According to r2SCAN+DMFT at 600 K with J = 0.6 eV and a fixed double counting, MnCo4Al3 [Pmmm] (j: 0.6, double counting: fixed, bands: r2scan, kelvin: 600) has a minimum of the magnetic-ion character at the VBM and at the CBM (DMFT, 0 if gapless or if the gap is set by a wide band) of 0.00 %.
According to r2SCAN, tetragonal Mn-Ni-Al compound MnNi₆Al [P4/mmm] has a largest atomic magnetic moment of 3.53 Bohr magnetons, a saturation magnetisation μ_0M_s of 0.85 T, a magnitude of the spin polarization at the Fermi level of 22 % and an E(lowest non-FM order) − E(FM) of 26 meV per magnetic atom. Measurements on MnNi6Al (alloy, Pm-3m) find a saturation moment per atom of 0.4662 μB (vibrating sample magnetometer down to 4.2 K).
According to r2SCAN+rVV10, monoclinic Ag₂HgSnSe₂S₂ [C2] has a V/N of 26 Å^3/atom.
At the diffusion Monte Carlo on cohesion (with LDA's fixed nodes) level, Rb2Mg(H2P2O7)2·2H2O [P-1] shows a cohesive energy E_coh from diffusion quantum Monte Carlo of 4.57 eV per atom.
At the r2SCAN+DMFT at 600 K with a fixed double counting level, trigonal Mn-Fe-Ga compound Mn₄Fe₂Ga₃ [P3̄m1] shows a minimum of the magnetic-ion character at the VBM and at the CBM (DMFT, 0 if gapless or if the gap is set by a wide band) of 0.00 % and a mean long-time local moment on iron in dynamical mean-field theory of 1.97 Bohr magnetons.
According to r2SCAN, tetragonal Mo-Ni-Ga compound MoNi₉Ga₂ [P4/mmm] has a V/N of 11 Å^3/atom.
According to r2SCAN+U+rVV10, Co(OH)2 [C2/m] has a bulk modulus B_0 of 67 GPa. Experiment gives Co(OH)2 (P-3m1) a bulk modulus of 73.3 GPa.
At the the RPA on the spins' coupling (on r2SCAN+U's orbitals) level, CdFe(SO4)2 [C2/m] (remark: too small to rank the orders) shows a FM stabilisation energy in the random-phase approximation (RPA) of 0.0 meV per magnetic atom.